First-principles data

With PET-OMat-S (machine-learned potential), we obtain for Cs$_2$MnBr$_6$ (#225) (remark: without LO-TO splitting) a highest phonon wavenumber at q = 0 (without LO–TO splitting) of 250 cm^-1.

Calculations on Zn$_2$WMoN$_4$ (#187) with GGA-PBEsol yield a Hill-averaged shear modulus G$_H$ of 115.6 GPa, a Young's modulus (Voigt–Reuss–Hill average) of 305.0 GPa, an elastic tensor component C$_{11}$ of 551.1 GPa, an elastic tensor component C$_{12}$ of 204.3 GPa and an elastic tensor component C$_{13}$ of 137.6 GPa.

Calculations on a neutral tin vacancy (site 2 of 2) in MgSnO$_2$ (#42) (periodic cell with 36 atoms) with r2SCAN+D3(BJ) yield a calculated largest gap near E$_F$ of 1.612 eV and a calculated highest occupied to lowest unoccupied eigenvalue gap of 0.592 eV.

Calculations on zinc-site gallium (site 5 of 6) in MgZn$_6$Te$_7$ (#160) (substituted fraction x = 1/18) with MACE-MPA-0 (machine-learned potential) yield a substitutional energy of 0.67 eV.

Calculations on a neutral vanadium-on-indium antisite defect in NbV$_4$In (#216) (periodic cell with 24 atoms) with SCAN+rVV10 yield a density of states within about 0.4 eV of the Fermi energy of 1.106 states/eV per atom.

Calculations on Hf$_2$NbVN$_4$(010) surface (#8) (7.8 Å thick layer) with r2SCAN+D3(BJ) yield a density of states within about 0.2 eV of the Fermi energy of 0.395 states/eV per atom.

Calculations on a neutral selenium vacancy in a sheet of PdSeO$_3$ (40-site supercell, all Δμ = 0 relative to the elemental phases) with AM05 (remark: doubtful: it includes the strain energy of another functional's geometry) yield an energy of formation of 1.88 eV.

Calculations on the neutral arsenic self-interstitial in Al$_2$AsBi (#122) (32-site supercell, all Δμ = 0 relative to the elemental phases) with LDA (remark: doubtful: it includes the strain energy of another functional's geometry) yield an energy of formation of 2.17 eV.

With GGA-PBEsol, we obtain for Y3Ag2Al (P-3m1) a ΔE$_f$ of -0.38 eV per atom.

Calculations on Cd$_4$HgS$_4$Te(010) surface (#8) (6.3 Å thick layer) with HISS yield a calculated direct band gap of 2.718 eV.

With GGA-PBEsol, we obtain for Y$_2$PtSi$_3$ (#191) a density of states within about 0.4 eV of the Fermi energy of 0.341 states/eV per atom.

Calculations on La2ScTe2S2 (I4/mmm) with MACE-MPA-0 (machine-learned potential) yield a wavenumber of the lowest-lying optical phonon at the Brillouin zone centre (negative if imaginary) of 33.91 cm^-1.

Calculations on a neutral sulfur vacancy (site 1 of 3) in La$_3$CdAlS$_7$ (#173) (periodic cell with 24 atoms) with HSE yield an average outward displacement of the defect's nearest neighbors of -0.346 Å and a largest host-atom relaxation distance of 0.346 Å.

With MS-B86bl, we obtain for Mg$_4$Au$_3$As(10-10) surface (#166) (5.3 Å thick layer) a density of states within about 0.2 eV of the Fermi energy of 0.266 states/eV per atom.

With PET-MAD-S 1.6 (machine-learned potential), we obtain for Mg$_3$RuPd$_2$Sn$_3$ (#189) a bulk modulus K of 89 GPa.

Calculations on the neutral magnesium self-interstitial in Mg$_3$MoO$_6$ (#148) (40-site supercell, all Δμ = 0 relative to the elemental phases) with r²SCAN yield an energy of formation of -0.80 eV.

Calculations on the neutral hydrogen interstitial in cubic ZrN (periodic cell with 32 atoms) with r²SCAN yield a largest host-atom relaxation distance of 0.141 Å.

With GGA-PBEsol, we obtain for Ta$_3$NbMn$_2$In$_2$ (#139) a density of states within about 0.4 eV of the Fermi energy of 0.724 states/eV per atom and a ΔH$_{mix}$ relative to Nb$_2$MnIn (P4/mmm) and Ta$_2$MnIn (P4/mmm) of -0.841 meV per atom.

Calculations on the (010) surface of MnP-type IrSi (Pnma) (8.1 Å film) with r2SCAN+SOC yield a workfunction of 5.03 eV. In experiments on IrSi (Pnma), the work function is 5.08 eV (photoemission in UHV).

With TASK, we obtain for LuHOSe (#11) (remark: doubtful) a directionally averaged hole effective mass (harmonic mean) of 0.795 m0.

With r²SCAN, we obtain for Co$_2$Zn$_2$Ga (#127) an elastic tensor component C$_{33}$ of 186.4 GPa, an elastic tensor component C$_{44}$ of 69.30 GPa, a ν (Hill average) of 0.316, a longitudinal acoustic velocity (polycrystalline average) of 5.292 km/s, a speed of sound (shear waves, polycrystal) of 2.748 km/s and a Debye temperature from elastic wave velocities of 390.1 K.

With r2SCAN+D3(BJ)-ATM, we obtain for Al substituting for Ga (11-fold site) in CaPd4Ga6 (P-6m2) (16.7% Al) a density of states within about 0.4 eV of the Fermi energy of 0.337 states/eV per atom.

Calculations on titanium-site lutetium in Ti$_2$Rh (#139) (substituted fraction x = 1/18) with GGA-PBEsol yield a density of states within about 0.4 eV of the Fermi energy of 0.722 states/eV per atom.

With r2SCAN+D3(BJ)-ATM, we obtain for tellurium-site phosphorus in WMo$_3$Se$_6$Te$_2$ (#187) (substituted fraction x = 1/6) a substitutional energy of 0.17 eV.

Calculations on Ir2RhNiAl4 (P4mm) with TM yield a density of states within about 0.4 eV of the Fermi energy of 0.326 states/eV per atom.

Calculations on Ru$_8$GeSi$_7$ (#123) with r²SCAN yield an a of 4.133 Å and a lattice parameter c of 11.72 Å.

With BEEF-vdW, we obtain for Ti$_2$N(10-10) surface (#162) (11.8 Å thick layer) a workfunction of 3.40 eV.

Calculations on YScPd2 (Fm-3m) with r²SCAN yield a density of states within about 0.2 eV of the Fermi energy of 0.602 states/eV per atom and a mean carrier speed at the Fermi energy of 6.642 10⁵ m/s.

With r²SCAN, we obtain for Fe$_2$Pd$_6$Cu(100) surface (#69) (3.9 Å thick layer) a density of states within about 0.2 eV of the Fermi energy of 0.457 states/eV per atom, a spin polarisation near the Fermi level of -26.28 % and a largest on-site spin moment of 3.516 Bohr magnetons.

With HSE06+D3, we obtain for a two-dimensional structure of Hf$_2$TiSe$_6$ (#162) (2 monolayers) an IP of 5.86 eV.

Calculations on Zr$_2$In$_9$ (#164) with GGA-PBEsol yield a density of states within about 0.4 eV of the Fermi energy of 0.441 states/eV per atom.

With HSE, we obtain for a neutral N vacancy (site 1 of 2) in YHf5N6 (C2/m) (36-atom cell, from the pure elements) (remark: doubtful: it includes the strain energy of another functional's geometry) an energy of formation of 3.34 eV.